First-principles data

According to HSE06@PBE, Zn3S2Se(100) (space group Imm2, no. 44) (d_slab = 3.8 Å) has a computed smallest valence-to-conduction band gap at the same k-point of 3.899 eV.
At the DFT-PBEsol level, K2B2ZrO6 (space group R-3m) (remark: doubtful) shows a direction-averaged hole mass mh (harmonic mean) of 1.717 m₀.
According to DFT-HSE06, Zn3P2S8 (space group P-4n2, no. 118) has a computed widest DOS gap near the Fermi level EF of 3.408 eV and a computed E_LUMO − E_HOMO of 3.408 eV. When it is measured, the band gap is 3.12 eV (optical).
At the DFT-PBEsol level, ordered Sc0.25Al0.75N(11-20) (space group P3m1, no. 156) (d_slab = 4.8 Å) shows an EA of 2.89 eV.
According to DFT-PBE, β-cobalt(111) (d_slab = 12.0 Å) has a density of states N(E) averaged over approximately EF ± 0.2 eV of 0.913 states/eV per atom, a near-EF spin polarization of -67.05 % and a largest local magnetic moment (spin contribution) of 1.762 μ_B.
According to PBE+D3(BJ), a two-dimensional crystal of HfTiS2Se2 (space group Pm, no. 6) (1L nanosheet) has a work function Φ of 5.45 eV.
At the DFT-PBEsol level, neutral H_i in Cs2LiInCl6 (cesium lithium indium chloride) (space group Fm-3m, no. 225) (30-atom supercell) shows a computed widest DOS gap near the Fermi level EF of 2.364 eV and a computed E_LUMO − E_HOMO of 0.000 eV.
According to DFT-PBEsol, Sc_Ti in titanium aluminide (space group P-6m2, no. 187) (1/18 substitution) has a unit cell dimension a of 2.861 Å, a c of 4.628 Å, an avg. dopant–NN distance (12 neighbors) of 2.920 Å and a relative change in mean atomic volume of 1.196 %.
According to DFT-PBEsol, neutral v_B (site 8 of 8) in ordered W0.75Mo0.25B2 (space group P3m1, no. 156) (48 atoms per supercell, pure elements as reference) has a ΔEf of -0.40 eV.
According to vdW-DF, a two-dimensional crystal of YNbSe4 (yttrium niobium selenide) (space group P2/m, no. 10) (2-layer) has a computed bandgap of 0.00 eV.
At the PBE+D3(BJ) level, Pt3Se4Te2 (space group P3m1, no. 156) shows an enthalpy of formation of -0.37 eV/atom.
At the DFT-PBE level, Ge substituting for N (next to 4 Y) in Y2CN3Br (space group Cmmm) (1 in 12) shows an avg. dopant–NN distance (4 neighbors) of 2.745 Å and a relative change in mean atomic volume of 12.07 %.
At the DFT-PBE level, Ta2W2GeSi7 (space group Cm, no. 8) shows a density of states N(E) averaged over approximately EF ± 0.4 eV of 0.236 states/eV per atom.
At the DFT-PBE level, Y3AlF12 (yttrium aluminum fluoride) (space group Im-3m, no. 229) shows an effective mass of electrons of 0.55 m₀.
At the PW91 level, a sheet of HfSeTe (space group P3m1) (1 layer) shows a work function Φ of 4.82 eV.
At the PET-OMat-S (machine-learned potential) level, the (100) surface of Ti5VN6 (space group C2/m) (18.8 Å film) shows a specific surface energy of 0.97 J/m^2.
According to DFT-PBE, a (11-20) film of AlN (about 8 Å thick, with Sc for the outermost Al) has an EA of 1.77 eV.
At the PET-OMat-S (machine-learned potential) level, ordered Li2S0.5Se0.5 (space group R-3m, no. 166) (remark: without LO-TO splitting) shows a highest Γ-point phonon frequency of 397 cm^-1.
At the DFT-PBE level, a film with its surfaces parallel to the (100) planes of Ag3Sn intermetallic (approximately 7 Å thick) shows a unit cell dimension a of 5.259 Å, a b of 6.058 Å, an average nearest-neighbor distance of 2.979 Å and a thickness t measured between outermost atomic centres of 5.100 Å.
At the rev-vdW-DF2 level, Mn2P2As3Cl3 (space group P31m, no. 157) shows a density of states N(E) averaged over approximately EF ± 0.2 eV of 0.170 states/eV per atom, a near-EF spin polarization of -7.05 % and a largest local magnetic moment (spin contribution) of 3.971 μ_B.
At the DFT (LDA) level, alpha-zirconium monosilicide(100) (d_slab = 13.9 Å) shows a work function Φ of 2.96 eV.
At the r²SCAN+rVV10 level, a film with its surfaces parallel to the (111) planes of YIn3 intermetallic (ca. 10 Å thick, outermost indium exchanged for thallium) (remark: doubtful) shows a density of states N(E) averaged over approximately EF ± 0.2 eV of 0.513 states/eV per atom.
At the DFT-PBEsol level, TiSiN2O(010) (space group Cc, no. 9) (d_slab = 5.8 Å) shows an EA of 3.33 eV.
According to DFT-PBE, hexagonal lanthanum oxide(0001) (space group P-3m1, no. 164) (d_slab = 12.4 Å) has an EA of 1.49 eV. In experiments on La2O3 (P-3m1), the electron affinity is 1.9 eV.